Calculated properties

Ga₃AsSb₂ (I4̄m2, tetragonal), uniaxial [001] strain of +1.2% / r2SCAN / volume per atom: 26.9 Å³ per atom
zinc-blende MgSe (F-43m) / PBE+U / volume per atom: 26.9 Å³ per atom
BiSbS₃ (Cm, monoclinic) / PBE+D3(BJ) / volume per atom: 24.3 Å³ per atom
Ga₃As₂Sb (Cm, monoclinic) / SevenNet-l3i5 (machine-learned potential) / volume per atom: 25.6 Å³ per atom
Zn6S2SeTe3 (Cm) / PBEsol / volume per atom: 24.5 Å³ per atom
AgSn₂ (P6/mmm, hexagonal), P = 6 GPa / r2SCAN / volume per atom: 22.3 Å³ per atom
Li2Al2SiGe3O12 (P1), +1.6% uniaxial strain along [100] / rigid-ion Morse (force field) / volume per atom: 10.7 Å³ per atom
HfSnSe₄ (P2/m, monoclinic) / PBE+D3(BJ) / volume per atom: 25.2 Å³ per atom
Ta3VO10 (Pm) / PBEsol / volume per atom: 13.3 Å³ per atom
MoSi2-type Hf2Cu (I4/mmm) / PBE / volume per atom: 18.9 Å³ per atom [measured: volume 18.64 Å³/atom (diffraction)]
ZrTiN2 (P4/mmm) / PET-OMat-S (machine-learned potential) / volume per atom: 11.0 Å³ per atom
InN, P = 1.5 GPa / PBE+D3 / volume per atom: 16.0 Å³ per atom [measured: InN (P63mc) at ambient pressure: volume 15.39 Å³/atom (diffraction)]
YGa₂AlN₄ (R3m, rhombohedral) / SevenNet-l3i5 (machine-learned potential) / volume per atom: 10.6 Å³ per atom
Hf₄S₇Se (P3m1, trigonal) / SevenNet-l3i5+D3(BJ) (machine-learned potential) / volume per atom: 22.2 Å³ per atom
HfZr₅N₆ (P6̄m2, hexagonal), +2.4% biaxial strain parallel to (101̄0) / r2SCAN / volume per atom: 12.4 Å³ per atom
Ge₂ZrHfO₆ (Pmm2, orthorhombic) / r2SCAN / volume per atom: 13.9 Å³ per atom
B2 ScCu (Pm-3m) / PET-OMat-S (machine-learned potential) / volume per atom: 17.2 Å³ per atom [measured: volume 17.26 Å³/atom (diffraction)]
SnSiGe₂ (R3̄m, rhombohedral), +2.25% biaxial strain parallel to (0001) / PBE / volume per atom: 26.7 Å³ per atom
Sn2GeSi3N8 (Pm), -2% biaxial strain in the (001) plane / MACE-MPA-0 (machine-learned potential) / volume per atom: 12.5 Å³ per atom
MgZnO₂ (P3m1, trigonal), P3m1 atomic arrangement with 17% mixed pairs / PBE / volume per atom: 12.3 Å³ per atom
VNb₂N₃ (P6̄m2, hexagonal) / LDA / volume per atom: 9.8 Å³ per atom
cubic Cs₃Sb, P = 1.5 GPa / PBEsol / volume per atom: 41.9 Å³ per atom
HfNbN₂ (Pmmn, orthorhombic) / MACE-MPA-0 (machine-learned potential) / volume per atom: 11.2 Å³ per atom
Si2GeSn (Cm) / MACE-MPA-0 (machine-learned potential) / volume per atom: 24.2 Å³ per atom
Y₂Sc₃AlN₆ (C2/m, monoclinic), P = 5 GPa / r2SCAN / volume per atom: 11.7 Å³ per atom
SnSi₂ (C2/m, monoclinic) / PBE / volume per atom: 25.0 Å³ per atom
Tl₂CuVO₄ (P2₁, monoclinic) / PBE+U / volume per atom: 19.8 Å³ per atom
LiMnAs (P4/nmm), +1% uniaxial strain along [110] / PBEsol / volume per atom: 14.4 Å³ per atom
Li2H6SeSO10 (P1), +0.8% biaxial strain in the (010) plane / MACE-MPA-0 (machine-learned potential) / volume per atom: 10.9 Å³ per atom
SnMgSTe (R3m, rhombohedral), -1.5% biaxial strain parallel to (0001) / rev-vdW-DF2 / volume per atom: 25.1 Å³ per atom
TlGaS₂ (P6̄m2, hexagonal) / r2SCAN+D3(BJ) / volume per atom: 24.4 Å³ per atom
RuFeS4 (P2/m) / r2SCAN / volume per atom: 14.5 Å³ per atom